Calculated properties

ZnAlPS (R3m, #160); HSEsol; ΔEf -0.85 eV per atom
Cu₂ZnSiTeSe₃ (P1, #1); r2SCAN+rVV10; ΔEf -0.40 eV per atom
Li₂ZnNb₄O₁₂ (P1, #1); r2SCAN meta-GGA; ΔEf -2.69 eV per atom
La₉ErO₁₅ (P1, #1); HSE06 hybrid DFT; ΔEf -3.52 eV per atom
Lu₃NiGa₅ (P6̄2m, #189); r2SCAN meta-GGA; ΔEf -0.71 eV per atom
Ho2Te3 (Fddd); r2SCAN meta-GGA; ΔEf -1.68 eV per atom
SrAu₃Al₃ (Pmmn, #59); r2SCAN meta-GGA; ΔEf -0.64 eV per atom
MgMnO₃ ilmenite; r2SCAN+U; ΔEf -2.39 eV per atom
Sc₆Sb₅Te (C2/m, #12); r2SCAN meta-GGA; ΔEf -1.18 eV per atom
Y₃Mg₅ (Cmmm, #65); r2SCAN meta-GGA; ΔEf -0.09 eV per atom
Nd4Cd3 (R-3); r2SCAN meta-GGA; ΔEf -0.29 eV per atom
NbW₃ (Fm3̄m, #225); r2SCAN+rVV10; ΔEf -0.06 eV per atom
TeF4 (P212121); r2SCAN+D4; ΔEf -2.25 eV per atom; vs experimental value: formation enthalpy = -1032.2 kJ/mol (298 K)
beta-Zr₂O(PO₄)₂; r2SCAN+rVV10; ΔEf -3.12 eV per atom
Ba₂SnSe₂S₂ (Ama2, #40); r2SCAN+rVV10; ΔEf -1.67 eV per atom
Chevrel phase LiMo6Se8 (R-3); r2SCAN meta-GGA; ΔEf -0.69 eV per atom
NaLaSe4 (P4/nbm); r2SCAN+rVV10; ΔEf -1.35 eV per atom
Mn₂CrI₄Br₂ (C2/m, #12); r2SCAN meta-GGA; ΔEf -0.88 eV per atom
CsCl-type YbPd; r2SCAN meta-GGA; ΔEf -0.82 eV per atom; vs experimental value: formation enthalpy = -0.684 eV/atom (Knudsen effusion mass loss and mass spectrometry)
Ruddlesden-Popper Ba₂SnO₄; r2SCAN meta-GGA; ΔEf -2.61 eV per atom
KBaPO₄ (Pnma, #62); r2SCAN meta-GGA; ΔEf -2.90 eV per atom
Mg₃₀MnVO₃₂ (P4/mmm, #123); r2SCAN+U; ΔEf -2.98 eV per atom
CaMn₂As₂ (P3̄m1, #164); r2SCAN meta-GGA; ΔEf -0.92 eV per atom
Ti₃CBi (Cmcm, #63); r2SCAN+rVV10; ΔEf -0.61 eV per atom
Au₃PTe₄ (Pmn2₁, #31); r2SCAN+rVV10; ΔEf 0.11 eV per atom
ZrVCl₆ (P3̄1c, #163); r2SCAN+U+rVV10; ΔEf -1.92 eV per atom
HfTiN (P3m1, #156); DFT (PBEsol); ΔEf -1.32 eV per atom
MgSeO₃ (Pnma, #62); r2SCAN meta-GGA; ΔEf -1.75 eV per atom; vs experimental value: MgSeO3 (phase not stated): formation enthalpy = -899.75 kJ/mol (298 K)
LaGaTe₂ (Cmcm, #63); HSEsol; ΔEf -1.23 eV per atom
Hf₃Co₄Si₄ (Immm, #71); r2SCAN meta-GGA; ΔEf -0.74 eV per atom
Y₅Au₂ (C2/c, #15); r2SCAN meta-GGA; ΔEf -0.58 eV per atom
BaSnP (P4/nmm, #129); r2SCAN meta-GGA; ΔEf -0.86 eV per atom